Crystal; Space group; Method; Volume [Å³/atom]; experimental value
HfPd3; Pm-3m; HSE06; 16; HfPd3 (P63/mmc): volume 15.57 Å³/atom (diffraction)